Simulation summary

* ordered ZrTiGe0.5Si0.5 [P4mm, no. 99], +1% biaxial strain in the (001) plane: DFT-r2SCAN relative change in the (001) interplanar spacing -0.540 %
* Ba3SrAsSbBr2 [Pm, no. 6]: PET-MAD-S 1.6 (machine-learned potential) G_Hill 15.43 GPa, VRH Young's modulus 38.23 GPa, highest zone-center phonon frequency of the computed cell 144.4 cm-1, energy of mixing ΔE_mix (reference states: Sr4AsSbBr2 and Ba4AsSbBr2, both in space group P2/m) 6.196 meV/atom, ν_H 0.239, longitudinal sound velocity v_l (polycrystalline) 3.157 km/s
* Sc3HfCu2 [P4/mmm, no. 123]: SG4 calculated E_gap 0.00 eV
* Ba2Fe2OS2F2 [I4/mmm, no. 139]: DFT-PBEsol DOS near E_F (about ±0.2 eV) 0.468 states/eV per atom, spin polarisation of the electronic states near the Fermi level -34.38 %, maximum site-projected spin moment 3.144 Bohr magnetons
* β-trisilicon tetranitride: PBEsol+D3 (remark: doubtful: it includes the strain energy of another functional's geometry) formation enthalpy -1.23 eV per atom [experiment: formation enthalpy -1.226 eV/atom (powder, 298.15 K, fluorine combustion calorimetry)]
* AsSI (arsenic sulfoiodide) [C2/m, no. 12]: rVV10 calculated E_gap 1.19 eV
* ordered LaLuP0.5Sb0.5Bi [P2/m, no. 10]: DFT-HSE06 DOS near E_F (about ±0.4 eV) 0.112 states/eV per atom, highest zone-center phonon frequency of the computed cell 229.6 cm-1
* Cd4Hg2STe5 [P3m1], -1% biaxial strain in the (0001) plane: DFT-HSE06 mean atomic volume 33.2 Å^3/atom
* Ba3Mg2CdO6 [C2, no. 5]: optPBE-vdW average electron effective mass 0.46 m₀
* ScAl2CNO [R-3m, no. 166], +3% uniaxial strain along [11-20], other dimensions held: SevenNet-l3i5+D3(BJ) (machine-learned potential) lowest zone-centre optic mode frequency (negative when imaginary) 105.5 cm-1
* YLuGa2Te6 [Cm, no. 8]: rVV10 G_Hill 12.47 GPa, VRH Young's modulus 32.49 GPa, highest zone-center phonon frequency of the computed cell 205.9 cm-1, energy of mixing ΔE_mix (reference states: LuGaTe3 and YGaTe3, both in space group Cmc21) 0.241 meV/atom, ν_H 0.302
* Ag3SO4F [P-43m, no. 215]: MS-B86bl mean atomic volume 14.7 Å^3/atom
* ordered ReSTe0.75Se0.25 [R3m, no. 160], -0.5% biaxial strain in the (0001) plane: DFT-HSE06 calculated E_gap 0.49 eV
* Pt4P3N5 [R3, no. 146]: MS-PBEl energy of mixing ΔE_mix (reference states: PtN2 and PtP2, both in space group Pa-3) 8.732 meV/atom
* PtNi5Sn2 [I4/mmm, no. 139]: SevenNet-l3i5 (machine-learned potential) (remark: without LO-TO splitting) highest optical phonon frequency at Γ 248 cm-1
* ordered RbAl0.25Ga0.75Si0.5Ge0.5 [Imm2, no. 44], +1.6% uniaxial strain along [001]: PET-MAD-S 1.6+D3(BJ) (machine-learned potential) (remark: without LO-TO splitting) highest optical phonon frequency at Γ 435 cm-1
* OsPt2 [P-3m1, no. 164]: DFT-r2SCAN product of resistivity and electron mean free path in the ab plane 4.703 10⁻¹⁶ Ω m², product of resistivity and electron mean free path along the c direction 6.107 10⁻¹⁶ Ω m²
* Mn3Ni2 [Immm, no. 71]: PET-OMat-S (machine-learned potential) lowest zone-centre optic mode frequency (negative when imaginary) 93.45 cm-1
* GeBi2Te4 [R-3m], -2.4% uniaxial strain along [1-100]: rVV10 mean atomic volume 33.6 Å^3/atom [experiment: unstrained GeBi2Te4 (R-3m): volume 29.61 Å³/atom (diffraction)]
* Cs3Ga3Sb2AsH3 [R3, no. 146]: optB88-vdW mean atomic volume 27.7 Å^3/atom
* Zn4STe3 [P3m1]: DFT-PBEsol formation enthalpy -0.45 eV per atom
* VMo [Fd-3m]: DFT-r2SCAN formation enthalpy -0.11 eV per atom
* K2Na2HgAs2 [R-3m]: mBEEF mean atomic volume 33.4 Å^3/atom
* HfTiCu [I4mm, no. 107]: PET-OMat-S (machine-learned potential) lowest zone-centre optic mode frequency (negative when imaginary) 133.1 cm-1